First-principles data

Task: estimate the r2SCAN meta-GGA result for cubic Ni3 Si1 (Pm-3m).
Answer: a 3.465 Å, ρ 8.153 g/cc, average nearest-neighbor distance ⟨dNN⟩ 2.450 Å, shortest Si nearest-neighbour distance 2.450 Å and distance from Si to its farthest first-shell neighbor 2.450 Å
Experimentally, it has a = 3.5 Å (L1_2) and a density of 7.857 g/cm³ (X-ray).

Task: estimate the AM05 result for tetragonal Ag1 In1 Mn1 Zn1 (P4mm).
Answer: calculated band-gap energy 0.00 eV

Q: What does r2SCAN meta-GGA give for orthorhombic Hf2 O8 Ti1 Zr1 (Cmm2) (+1.2% biaxial strain in the (001) plane)?
A: The lowest optical phonon frequency at Γ (imaginary shown as negative) is 66.95 cm⁻¹, the one-third of the trace of the high-frequency dielectric tensor is 5.005 and the directionally averaged long-wavelength refractive index is 2.237.

Q: What does HSE06 hybrid DFT give for orthorhombic C2 Hf1 Ta2 (Immm)?
A: The calculated band-gap energy is 0.00 eV.

Q: What does rVV10 give for AgNi2AlO4 (I-42m)?
A: The calculated band-gap energy is 0.00 eV.

Task: estimate the HSE06 hybrid DFT result for rhombohedral Ga1 O2 Pd1 (R-3m) (remark: without LO-TO splitting).
Answer: ω_max(Γ) 744 cm⁻¹

Q: What does r2SCAN+SOC give for tetragonal Ca3 Ga1 Zn2 (P4/mmm)?
A: The DOS within ~0.2 eV of EF is 0.484 states/eV per atom.

Task: estimate the r2SCAN meta-GGA result for rutile SnO2 (P42/mnm) (+3% biaxial strain in the (100) plane).
Answer: lowest optical phonon frequency at Γ (imaginary shown as negative) 140.2 cm⁻¹

Q: What does HSE06 hybrid DFT give for orthorhombic B2 Fe1 Pt3 (Fmm2)?
A: The V/N is 11.8 A^3/atom.

Task: estimate the CHGNet 0.3.0+D3(BJ) (machine-learned potential) result for orthorhombic H3 I1 Si1 (Pmn21) (at 3 GPa).
Answer: V/N 14.3 A^3/atom
When H3 I1 Si1 (P21/c) at ambient pressure is measured, the volume is 19.59 Å³/atom (diffraction).

Q: What does r2SCAN meta-GGA give for orthorhombic Hf1 O4 Zr1 (Cmmm)?
A: The lowest optical phonon frequency at Γ (imaginary shown as negative) is 113.8 cm⁻¹, the direction-averaged lattice contribution to the thermal conductivity at 300 K is 20.33 W/(m K) and the average lattice thermal conductivity of the isotopically pure crystal at 300 K is 20.54 W/(m K).

Q: What does r2SCAN meta-GGA give for ZrRh2 (P63/mmc)?
A: The V/N is 16.0 A^3/atom.